Simulation summary

## Ir2Si (I4/mmm), on the lattice of Pt2Si
TPSS results
N(E) within ~0.2 eV of E_F: 0.832 states/eV per atom
average Fermi velocity: 6.411 10⁵ m/s

## LaYAl2 (P4/mmm)
HSE06 results
remark: doubtful: it includes the strain energy of another functional's geometry
heat of formation: -0.48 eV atom⁻¹

## Ni₃Ta₄ (P6/mmm)
r²SCAN results
cell length a: 4.863 Å
c: 4.974 Å
density: 14.67 g/cm3
avg. NN distance r_NN: 2.546 Å

## Ni₂SrO₃ (Cmmm)
LDA results
remark: doubtful
magnetization M: 0.12 μ_B/atom

## C₂H₆N₄Se₂ (P2₁/c), under biaxial strain of +1.5% in the (001) plane
r2SCAN+D3(BJ) results
maximum distance from C to its first-shell neighbors: 1.485 Å

## Cu₅Pt₄Co₃ (P3m1), ε_[112̄0] = +1.5%, uniaxial
HISS results
N(E) within ~0.4 eV of E_F: 0.296 states/eV per atom
spin polarisation near the Fermi level: 3.35 %
maximum local spin moment: 2.423 μ_B

## Ni₇VGe₂ (I4/mmm), P = 4 GPa
optB88-vdW results
volume: 12.4 A^3/atom

## Ti₄Si₃O (Cmmm)
PBEsol+DMFT results
calculated band gap: 0.00 eV

## rock-salt SnSb
r²SCAN results
volume: 28.9 A^3/atom
measured: volume = 28.79 Å³/atom (diffraction)

## Co₂Nb (P6₃/mmc), under biaxial strain of -4.5% in the (101̄0) plane
AM05 results
magnetization M: 0.28 μ_B/atom

## Co₁₇La₂ (R3̄m)
PET-OMat-S (machine-learned potential) results
volume: 13.2 A^3/atom

## PbTh (Pm3̄m)
HSE06 results
N(E) within ~0.2 eV of E_F: 1.431 states/eV per atom

## TiW₂S₆ (P6̄m2)
r2SCAN+rVV10 results
heat of formation: -1.12 eV atom⁻¹

## RuTiBr₆ (P3̄1m), under biaxial strain of +1% in the (0001) plane
LDA results
strain energy per atom: 0.195 meV/atom
avg. in-plane stress (+ = tension): 0.341 GPa

## CoHfGe (Pnma)
N12 results
remark: doubtful: it includes the strain energy of another functional's geometry
heat of formation: -0.86 eV atom⁻¹

## Pt2AgIn4 (R-3m)
BEEF-vdW results
heat of formation: -0.30 eV atom⁻¹

## CoMn₂Si₃ (Cmmm), +4.5% [100] uniaxial strain, lateral dimensions fixed
r²SCAN results
calculated band gap: 0.00 eV

## IrF₄ (Fdd2), under biaxial strain of -1% in the (100) plane
HSE06 results
calculated band gap: 1.76 eV

## LaRhTl4Si2 (P4/mmm)
HSE06 results
C44: 24.68 GPa
Poisson's ratio (Hill): 0.405

## CoZnAl2 (Cmcm)
MACE-MPA-0 (machine-learned potential) results
heat of formation: -0.26 eV atom⁻¹

## W₁₃Ta₃ (Amm2), P = 10 GPa
r²SCAN results
volume: 15.8 A^3/atom

## Pb₂SeS₃ (Fmm2)
PET-MAD-S 1.6 (machine-learned potential) results
volume: 24.8 A^3/atom

## h-BN
rev-vdW-DF2 results
volume: 8.9 A^3/atom
measured: volume = 9.04 Å³/atom (diffraction)

## Al₅InNAs₅ (Pmm2)
SevenNet-l3i5+D3(BJ) (machine-learned potential) results
heat of formation: -0.36 eV atom⁻¹